DFT results

crystal  space group  case  functional  volume [A^3/atom]  experiment
B2 PdAl  -  -0.5% equibiaxial strain in (110)  PBE  14  -
Co3Al4  C2/m  -  PBEsol  14  -
tausonite (SrTiO<sub>3</sub>)  -  -  PBEsol  12  volume 11.91 Å³/atom (diffraction)
KCrGe<sub>3</sub>O<sub>8</sub>  P-1  -  PBE+U  14  -